1. CsKLi2Te2 [P4mm]: GGA-PBEsol mean atomic volume 32 Å³ per atom
2. MgZn4Se2Te3 [No. 160], +1% [1-100] uniaxial strain: GGA-PBEsol mean atomic volume 27 Å³ per atom
3. Sc2TiAlN [P4/mmm]: GGA-PBEsol mean atomic volume 16 Å³ per atom
4. Ti2Pt2Ni2InAl [P-4m2]: OFR2 mean atomic volume 14 Å³ per atom
5. MgTeO4 [No. 82]: r2SCAN meta-GGA mean atomic volume 22 Å³ per atom
6. MnTiF6 (manganese hexafluorotitanate) [No. 2]: HSE06 hybrid DFT mean atomic volume 16 Å³ per atom
7. Ti3C2 [P-3m1]: DFT-LDA mean atomic volume 11 Å³ per atom
8. Ag2Te3Mo3O16 [No. 5]: r2SCAN meta-GGA mean atomic volume 14 Å³ per atom; vs experiment: volume = 14.22 Å³/atom (293 K, diffraction)